Au₃Ta (Pmmn) by HSE -> volume 17 Å³/atom
Ta₄HfC₃N (Cm), uniaxial strain ∥ [100]: +0.5% by PET-OMAD-S (machine-learned potential) -> volume 12 Å³/atom
ZrSi5N8 (I-4) by GGA-PBEsol -> volume 11 Å³/atom
Ni₃CoSe₄ (P4̄3m), under biaxial strain of -0.5% in the (110) plane by GGA-PBEsol -> volume 18 Å³/atom
MoRb₂Br₅I (I4mm) by SevenNet-l3i5 (machine-learned potential) -> volume 36 Å³/atom
MgO (Pm3̄m), external pressure of 8 GPa by GGA-PBEsol -> volume 9 Å³/atom; vs experiment: MgO (Fm-3m) at ambient pressure: volume 9.35 Å³/atom (300 K, diffraction)
In₉Ir₂La (P6/mmm) by MACE-MPA-0 (machine-learned potential) -> volume 24 Å³/atom
Pb₃InAg₄Ba₂ (P4̄m2) by vdW-DF-cx -> volume 27 Å³/atom
Y3CoAl3Si2 (P-62m) by rVV10 -> volume 19 Å³/atom
δ-WN (P6̄m2) by PET-OMAD-S (machine-learned potential) -> volume 10 Å³/atom; vs experiment: volume 10.23 Å³/atom (diffraction)
NiCoCeAs₂ (P4/nmm) by SOGGA -> volume 15 Å³/atom
MnSi (Pm3̄m) by SevenNet-l3i5 (machine-learned potential) -> volume 11 Å³/atom; vs experiment: MnSi (P213): volume 11.82 Å³/atom (diffraction)
Mn2Ag2AsS6 (C2/c) by GGA-PBEsol -> volume 18 Å³/atom
InFeO₄ (I4₁md) by GGA-PBEsol -> volume 11 Å³/atom
Ga₄K₃RbH₄ (Pm) by SevenNet-0 (machine-learned potential) -> volume 24 Å³/atom
ordered inverse spinel TiMg₂O₄ by r²SCAN -> volume 11 Å³/atom
WNb (Amm2) by MACE-MPA-0 (machine-learned potential) -> volume 17 Å³/atom
TiNaSe₄ (P2₁/c) by HSE -> volume 25 Å³/atom; vs experiment: volume 23.86 Å³/atom (diffraction)
CrB-type VB by vdW-DF3-opt2 -> volume 9 Å³/atom; vs experiment: volume 9.16 Å³/atom (295 K, diffraction)
Li7NbO6 (R3) by PET-OMat-S+D3(BJ) (machine-learned potential) -> volume 9 Å³/atom
C₁₄N₂H₆SeS (P1), external pressure of 1.5 GPa by rVV10 -> volume 10 Å³/atom
SnCu₂As₂ (I4̄2d) by PET-OMAD-S (machine-learned potential) -> volume 20 Å³/atom
GaTa₂C (P6₃/mmc), external pressure of 15 GPa by HSE -> volume 13 Å³/atom
GaRuMn₂N (P4/mmm) by GGA-PBEsol -> volume 11 Å³/atom